First-principles data

hexagonal intermetallic CaFeAl9 (P63/mmc) / r²SCAN / interband ε2 (3 eV): 22 / interband ε2 (5 eV): 5.9
perovskite USrO3 / r2SCAN+U / elastic constant (C11): 208 GPa / elastic constant (C12): 87.7 GPa / elastic constant (C13): 89.8 GPa / elastic constant (C22): 190 GPa / elastic constant (C23): 86.4 GPa / elastic constant (C33): 193 GPa
tetragonal Al2PtRhCo2Mn2 (P-4m2) / r²SCAN / log moment slope with log volume: 0.58 / hydrostatic bulk modulus: 182 GPa
tetragonal hafnium tungsten silicide Hf2WSi2 (P4/mbm) / r²SCAN / colour CIELAB (L*): 76 / colour CIELAB (a*): 1 / colour CIELAB (b*): 1 / colour CIELAB (C*): 1
rhombohedral thallium cerium indium sulfide Tl3Ce3InS8 (R-3m) / HSE06 / sizes of the largest moments within atomic spheres (Ce): 0.98 μB
tetragonal intermetallic TaPd4Au4 (I4/mmm) / r²SCAN / reflectance (450 nm): 58 % / reflectance (550 nm): 61 % / reflectance (633 nm): 63 % / reflectance (650 nm): 62 %
orthorhombic intermetallic Fr2CdSn (Cmcm) / r²SCAN / nearest neighbours (Cd–Sn): 2.77 Å / nearest neighbours (Fr–Cd): 4.13 Å
NaGdCu2F8 (I422) / r²SCAN / site moments (Gd): 6.87 μB / site moments (Cu): -0.77 μB / site moments (F): -0.06 μB
triclinic intermetallic UNpGa (P-1) / r²SCAN / electrons per atom (filled shells, U 6d): 2.7 / band centre from the Fermi level (filled shells, U 6d): -2.68 eV / electrons per atom (filled shells, U 5f): 3.0 / band centre from the Fermi level (filled shells, U 5f): -0.97 eV / electrons per atom (filled shells, Np 6d): 2.5 / band centre from the Fermi level (filled shells, Np 6d): -2.41 eV
tetragonal intermetallic LaScPt2Ga (I-4m2) / r²SCAN / formation energy: -1.16 eV per atom
tetragonal intermetallic Y5Cu2Zn (I4/mcm) / r²SCAN / calculated band gap: 0.00 eV
Mg2Ti2Pt3 (R3m) / r²SCAN / mean Bader basin volume (Mg): 5.5 Å³ / mean Bader basin volume (Ti): 10.7 Å³ / mean Bader basin volume (Pt): 28.6 Å³
TaPdPt (Ama2) / r²SCAN / states at the Fermi level per eV per atom of its element (Ta 5d): 0.61 / states at the Fermi level per eV per atom of its element (Pd 4d): 0.11 / states at the Fermi level per eV per atom of its element (Pt 5d): 0.14
orthorhombic intermetallic SrPdAg2In (Imm2) / r²SCAN / formation energy: -0.37 eV per atom
rhombohedral Sc8Ge3Te4S (R-3m) / r²SCAN / permittivity at 633 nm (ε1): 4.8 / permittivity at 633 nm (ε2): 14
hexagonal intermetallic BaSr2Au6 (P6/mmm) / r²SCAN / reflectance (450 nm): 36 % / reflectance (550 nm): 47 % / reflectance (633 nm): 43 % / reflectance (650 nm): 42 %
LaHgSi (Cmcm) / r²SCAN / resistivity times mean free path along worst axis: 32.1 ×10⁻¹⁶ Ω m²
Y2TaB6 (P6/mmm) / r²SCAN / absorption of a small sphere in water (400 to 700 nm): 14 μm²/μm³ / absorption of a small sphere in water (700 to 1350 nm): 6.1 μm²/μm³
tetragonal intermetallic Hf2MnNi9 (P4/mmm) / r²SCAN / field gradient Vzz (Hf): 0.51 ×10²¹ V/m² / field gradient's asymmetry (Hf): 0.00 / quadrupole coupling size (Hf): 41.5 MHz / highest NQR line (Hf): 8.90 MHz / field gradient Vzz (Mn): -0.31 ×10²¹ V/m² / field gradient's asymmetry (Mn): 0.00
cubic vanadium iron antimonide VFeSb (F-43m) / r²SCAN / mean Bader basin volume (Fe): 14.4 Å³ / mean Bader basin volume (Sb): 23.9 Å³
monoclinic zinc manganese aluminum selenide ZnMnAl4Se8 (C2) / r²SCAN / electrons per atom (filled shells, Zn 3d): 10 / band centre from the valence band top (filled shells, Zn 3d): -6.32 eV / electrons per atom (filled shells, Mn 3d): 5.3 / band centre from the valence band top (filled shells, Mn 3d): -2.41 eV / electrons per atom (filled shells, Al 3p): 1.7 / electrons per atom (filled shells, Se 4p): 4.7
tetragonal intermetallic UNi2Ru (P4/mmm) / r²SCAN / mean Bader basin volume (U): 16.9 Å³ / mean Bader basin volume (Ni): 12.1 Å³ / mean Bader basin volume (Ru): 15.6 Å³
C9H3Cl3O3 (P212121) / r2SCAN+rVV10 / nearest neighbours (C–H): 1.08 Å / nearest neighbours (C–O): 1.19 Å / nearest neighbours (C–C): 1.39 Å / nearest neighbours (C–Cl): 1.78 Å
CuMoF6 (P-1) / r2SCAN+U / electron density of states mass: 9.1 m_e / effective density of conduction states at 300 K: 6.9e+20 per cm³ / distance to the next conduction band of its spin: 0.67 eV / distance to the conduction bottom of the other spin: 1.86 eV / hole mass: 7.0 m_e / hole density of states mass: 7.3 m_e
Ba4PdP2 (I-42d) / r2SCAN+rVV10 shifted to the HSE06 gap / refractive index at long wavelengths: 3.34 / electronic permittivity: 11.1 / refractive index at 589 nm: 4.03 / birefringence at long wavelengths: 0.564 / birefringence at 589 nm: 0.624 / onset of direct absorption at 1 per μm: 0.99 eV
hexagonal lanthanum nickel silicide LaNi2Si (P63/mmc) / r²SCAN / nearest neighbours (Ni–Si): 2.36 Å / nearest neighbours (La–Ni): 2.93 Å
monoclinic calcium scandium zirconium arsenide Ca3ScZr2As6 (C2/m) / r²SCAN / plasma frequency: 2.71 eV / rms Fermi velocity: 5.49 ×10⁵ m/s / resistivity times mean free path: 38.7 ×10⁻¹⁶ Ω m² / lowest plasma frequency: 2.11 eV / highest plasma frequency: 2.97 eV / resistivity times mean free path along best axis: 31.9 ×10⁻¹⁶ Ω m²
orthorhombic calcium copper oxide CaCuO2 (Cmcm) / r2SCAN shifted to the HSE06 gap / refractive index at 589 nm (along a): 1.84 / refractive index at 589 nm (along b): 2.06 / refractive index at 589 nm (along c): 2.85
orthorhombic intermetallic WCr (Imma) / r²SCAN / permittivity at 633 nm (ε1): 4.8 / permittivity at 633 nm (ε2): 32
monoclinic tantalum selenide Ta2Se (C2/m) / HSE06 / calculated band gap with spin-orbit coupling: 0.00 eV; vs observed: Ta2Se (P4/nmm): band gap = 0 eV (a metal, no gap)
tetragonal intermetallic Ti3NiRu2 (P4/mmm) / r²SCAN / mean Bader charge (Ti): 1.40 e / mean Bader charge (Ni): -1.22 e / mean Bader charge (Ru): -1.49 e
trigonal lead europium iodide PbEu3I8 (P3m1) / HSE06 / calculated least direct gap: 2.22 eV